hexagonal TaSiC2 [P63mc, hexagonal], carbon-site nitrogen (next to 3 Si and 1 Ta), 6.25% N doping / GGA-PBEsol / lattice parameter along the a axis: 3.172 Å / c lattice constant: 11.12 Å / average of the 4 shortest interatomic distances from the doping site: 1.993 Å / per-atom volume change ΔV/V_0: -0.564 %
4H-SnS2 [P63mc, hexagonal], freestanding sheet, 4-layer stack / DFT-LDA / theoretical bandgap: 1.03 eV; vs measured: bulk SnS2 (4-layer polytype, P63mc): band gap 2.22 eV (optical absorption)
beta-Si3N4 [P63/m, hexagonal], nitrogen-site sulfur (site 2 of 2), substitution level 1/16 / GGA-PBEsol / net magnetic moment of the simulation cell (spin only): 1 μ_B / maximum local spin moment: 0.094 μ_B
Mg5Se2Te3 [C2/m], (100) surface, 4.6 Å film / CHGNet 0.3.0 (machine-learned potential) / surface energy per unit area: 0.17 J/m2
rhombohedral GeBi2Te4 [R3m, rhombohedral], freestanding sheet, layer number N = 1 / HSE (remark: doubtful: the step to a band edge, which was taken from another method's bands, may not hold here) / electron affinity: 4.85 eV
trigonal AlBNP [P3m1, trigonal], (11-20) surface, 4.8 Å thin film / HSE06@PBE / theoretical bandgap: 2.32 eV
Nb6PbSn [Pm-3] / optB88-vdW (remark: doubtful) / density of states within about 0.4 eV of the Fermi energy: 1.062 states/eV per atom
Hf2CSi [Pmn21] / r²SCAN+rVV10+SOC / density of states within about 0.2 eV of the Fermi energy: 0.409 states/eV per atom
orthorhombic BaSrBi [Imm2, orthorhombic], (100) surface, 5.1 Å thin film / GGA-PBEsol / mean NN distance: 3.392 Å / extent of the slab's atomic coordinates along the surface normal: 4.163 Å / min. internuclear distance: 3.300 Å
rhombohedral NiPt [R-3m, rhombohedral], (10-10) surface, 5.4 Å thin film / GGA-PBEsol / work function Φ: 5.24 eV
Bi3SbSe3Te3 [Cm], (010) surface, 4.2 Å film / GGA-PBEsol / surface energy per unit area: 0.30 J/m2
orthorhombic InGa2Sb3 [Imm2, orthorhombic] / PET-MAD-S 1.6+D3(BJ) (machine-learned potential) / elastic Debye temperature θ_D: 226.8 K
cubic CaF2 [Fm-3m, cubic], neutral fluorine-site vacancy, in the calcium-rich limit, using a cell of 24 atoms / r²SCAN / defect formation enthalpy ΔH_f: 0.67 eV
wurtzite H4NF / DFT-LDA / lattice parameter along the a axis: 4.341 Å / c lattice constant: 7.037 Å; vs measured: a = 4.439, c = 7.165 Å (wurtzite, 298 K)
orthorhombic ordered Ga0.75Al0.25P0.75As0.25 [Amm2, orthorhombic] / PBE+D3(BJ) / theoretical widest gap in the density of states around E_F: 1.287 eV / theoretical HOMO-LUMO energy gap ΔE_HL: 1.287 eV
tetragonal AgGaS2, (110) surface, 6.0 Å thin film / PBE+D3(BJ) / theoretical bandgap: 2.07 eV; vs measured: bulk AgGaS2 (I-42d): band gap 2.56 eV
orthorhombic Fe2CoNi [Pmmm, orthorhombic], cobalt-site platinum, 12.5% Pt doping / GGA-PBE / lattice parameter along the a axis: 2.542 Å / unit cell dimension b: 3.538 Å / c lattice constant: 5.116 Å / average of the 12 shortest interatomic distances from the doping site: 2.583 Å / per-atom volume change ΔV/V_0: 1.575 %
CdZnO2 [Pmc21], (010) surface, 12.0 Å film / DFT-LDA (remark: doubtful: it includes the strain energy of another functional's geometry) / surface energy per unit area: 1.11 J/m2
orthorhombic ordered Cd0.2Zn0.8S0.2Se0.8 [Imm2, orthorhombic], (100) surface, 6.0 Å thin film / GGA-PBEsol / VBM depth below vacuum: 5.73 eV
rhombohedral YAlN2 [R-3m, rhombohedral], (11-20) surface, 6.4 Å thin film / GGA-PBEsol / VBM depth below vacuum: 3.30 eV
orthorhombic PtPd2Ni3Si3 [Amm2, orthorhombic], neutral platinum-on-silicon antisite (next to 6 Ni, 2 Pd and 1 Pt), 36-atom cell, μ_i = μ_i(pure element) / MACE-MPA-0 (machine-learned potential) / defect formation enthalpy ΔH_f: 2.95 eV
trigonal ordered W0.5Mo0.5Al5 [P312, trigonal] / r²SCAN / lattice parameter along the a axis: 4.867 Å / c lattice constant: 8.824 Å
tetragonal Na4SnS4 [P-421c, tetragonal], (001) surface, 7.0 Å thin film / GGA-PBE / electron affinity: 3.81 eV
beta-Li3AsO4, neutral oxygen-site vacancy (site 1 of 3), 32-atom simulation cell / HSE06@PBE / theoretical widest gap in the density of states around E_F: 5.040 eV / theoretical HOMO-LUMO energy gap ΔE_HL: 5.040 eV